Calculated properties

Calculations on lanthanum fluoride selenide [P4/nmm] (on the lattice of LaSF) with B3PW91 yield a calculated bandgap of 2.21 eV. Experiment gives unstrained LaSeF (P4/nmm) a band gap of 2.3 eV (powder, diffuse reflectance).

Calculations on Fe₂CoPtNi₂ [P4mm] (-1.6% biaxial strain in the (110) plane) with HSE06 (remark: doubtful: it relaxed to a cell whose proportions differ from the given one's by over 8%) yield a calculated bandgap of 0.00 eV.